r²SCAN+U+rVV10 shifted to the HSE06 gap predicts that Sr2PbMnCl8 [P2/m] has a refractive index at 589 nm for light polarized at 41° to a of 1.78, a refractive index at 589 nm at 41° to the c axis of 1.82 and a refractive index nb at 589 nm of 1.86. r2SCAN meta-GGA gives Ga4PdPtSr2 [Amm2, orthorhombic] a ⟨V_Bader⟩(Sr) of 19.7 Å³, a ⟨V_Bader⟩(Pd) of 23.1 Å³, a ⟨V_Bader⟩(Pt) of 26.2 Å³ and a ⟨V_Bader⟩(Ga) of 21.3 Å³. r2SCAN meta-GGA gives In3MoPt12 [P4/mmm, tetragonal] a Mo–Pt nearest-neighbor distance of 2.74 Å, a dNN(Pt–Pt) of 2.74 Å and a Pt–In nearest-neighbor distance of 2.81 Å. r2SCAN meta-GGA gives NpIr3B2 [P6/mmm] an average Bader charge of Np of 1.47 e, an average Bader charge of Ir of -0.52 e and an average Bader charge of B of 0.05 e. r2SCAN meta-GGA gives CuGa3Nb2 [P63/mmc, hexagonal] a size of the Cu NMR quadrupolar coupling CQ of 11.4 MHz, a max. NQR freq. (Cu) of 5.70 MHz, a Vzz(Ga) of -3.84 ×10²¹ V/m², a Ga-site field-gradient asymmetry parameter of 0.79, a size of the Ga NMR quadrupolar coupling CQ of 15.9 MHz and a max. NQR freq. (Ga) of 8.72 MHz. r²SCAN+U gives Ir2NiO6 [P42/mnm, tetragonal] a 3d orbital population per Ni atom (occupied states) of 8.1, a centre of gravity of the occupied Ni 3d states with respect to the Fermi energy of -3.30 eV, a 5d orbital population per Ir atom (occupied states) of 6.4, a centre of gravity of the occupied Ir 5d states with respect to the Fermi energy of -4.17 eV, a 2p orbital population per O atom (occupied states) of 4.9 and a centre of gravity of the occupied O 2p states with respect to the Fermi energy of -4.56 eV. HSE06 hybrid DFT predicts that C20H14BrClN2O2 [P-1, triclinic] has a calculated minimum direct band gap of 3.39 eV and a calculated fundamental gap including spin–orbit effects of 3.35 eV. r2SCAN meta-GGA predicts that Ir4Si5 [P-4c2, tetragonal] has a ⟨V_Bader⟩(Ir) of 20.6 Å³ and a ⟨V_Bader⟩(Si) of 10.3 Å³. r2SCAN meta-GGA gives Y8Zr [I4/mmm, tetragonal] a cell volume per atom of 32.1 Å³ per atom. r2SCAN meta-GGA gives BeHgS2 [Pna21, orthorhombic] a hole effective mass along a of 0.71 m_0, an effective hole mass parallel to b of 1.2 m_0 and an effective hole mass along the crystallographic c axis of 1.7 m_0. r2SCAN meta-GGA gives AlAmBa2O5 [P21, monoclinic] a m*_DOS (electrons) of 11 m_0, a conduction band effective density of states Nc at room temperature of 9.7e+20 cm^-3, an E(next same-spin CB) − E(lowest CB) of 0.00 eV, a separation between the spin-up and spin-down conduction band minima of 1.32 eV, a mh* of 48 m_0 and a hole density-of-states effective mass of 17 m_0. HSE06 hybrid DFT gives Na3Sc3HfO8 [R-3m] a calculated minimum direct band gap of 5.81 eV, a calculated fundamental gap including spin–orbit effects of 5.76 eV and a calculated smallest same-k valence-to-conduction gap with SOC of 5.76 eV. r²SCAN+rVV10 shifted to the HSE06 gap gives Cl6MgPbRb2 [Fm-3m, cubic] a direct optical absorption onset E_onset at 10 μm⁻¹ of 5.23 eV, an optical absorption coefficient for vertical transitions at a wavelength of 589 nm of 0.00 per μm and an ideal solar cell efficiency for a 0.5 μm thick absorber with direct absorption only of 0.0 %. r²SCAN+U predicts that FeO4VZn [C2/m, monoclinic] has a Zn–O nearest-neighbor distance of 1.96 Å, a V–O nearest-neighbor distance of 1.99 Å and a Fe–O nearest-neighbor distance of 2.01 Å. r2SCAN meta-GGA predicts that Ca2Pt4AgSb3 [P-4m2] has an unscreened plasma frequency of 4.37 eV, an RMS Fermi velocity of 6.45 ×10⁵ m/s, a ρ0λ product of 17.2 ×10⁻¹⁶ Ω m², a ħω_p,min of 3.65 eV, a largest intraband plasma frequency of 4.70 eV and a resistivity × MFP along the best axis of 14.7 ×10⁻¹⁶ Ω m². r²SCAN+rVV10 gives La2NiSb4 [P-4m2] a free-carrier plasma energy without interband screening of 3.62 eV, a minimum unscreened plasma energy over polarizations of 1.15 eV, a lowest plasmon energy of 14.32 eV, a plasmonic FOM (−Re ε/Im ε) at 633 nm of 0.06, an αs (opaque sample) of 44 % and a T_lum (film thickness 10 nm) of 47 %. r²SCAN+U gives vanadium(III) oxyfluoride [P21, monoclinic] a net spin moment of 0.67 μB/atom. r2SCAN meta-GGA predicts that CrMoW [I4mm, tetragonal] has a CIELAB lightness of 82, a CIELAB a* of -1, a CIELAB b* of 0.00 and a C* (CIELAB color) of 1. r2SCAN meta-GGA gives Cu19Ge16 [P1, triclinic] a Cu–Ge nearest-neighbor distance of 2.41 Å and a dNN(Cu–Cu) of 2.42 Å. r²SCAN+rVV10 predicts that strontium selenite [P21/c, monoclinic] has a cell volume per atom of 15.0 Å³ per atom. Experimentally, SrSeO3 (P21/m) has a volume of 15.29 Å³/atom (295 K, diffraction). r2SCAN meta-GGA gives MgSnSr [P-62m, hexagonal] an ε″ (interband, 0.5 eV) of 1.8, an ε″ (interband, 0.75 eV) of 1.4, an ε″ (interband, 1 eV) of 1.9, an ε″ (interband, 1.25 eV) of 4.3, an ε″ (interband, 1.5 eV) of 28 and an ε″ (interband, 2 eV) of 31. r2SCAN meta-GGA predicts that CrO6SeSr [C2, monoclinic] has a ⟨V_Bader⟩(Sr) of 17.5 Å³, a ⟨V_Bader⟩(Cr) of 6.8 Å³, a ⟨V_Bader⟩(Se) of 6.4 Å³ and a ⟨V_Bader⟩(O) of 13.9 Å³. r²SCAN shifted to the HSE06 gap with spin–orbit coupling predicts that BaCl8GePb2 [P2/m, monoclinic] has a refractive index at 589 nm at 22° to the c axis of 2.12, a refractive index nb at 589 nm of 2.17 and a refractive index at 589 nm for light polarized at 27° to a of 2.17. r²SCAN+U gives Ca2BiMnO6 [P21/m] a ratio of bulk modulus to shear modulus of 2.07, a compressional wave velocity of 6.13 km s⁻¹, a transverse wave speed cT of 3.32 km s⁻¹, a vm of 3.71 km s⁻¹, a characteristic Debye temperature Θ of 475 K and a minimal lattice thermal conductivity (k_min) of 1.3 W/(m K).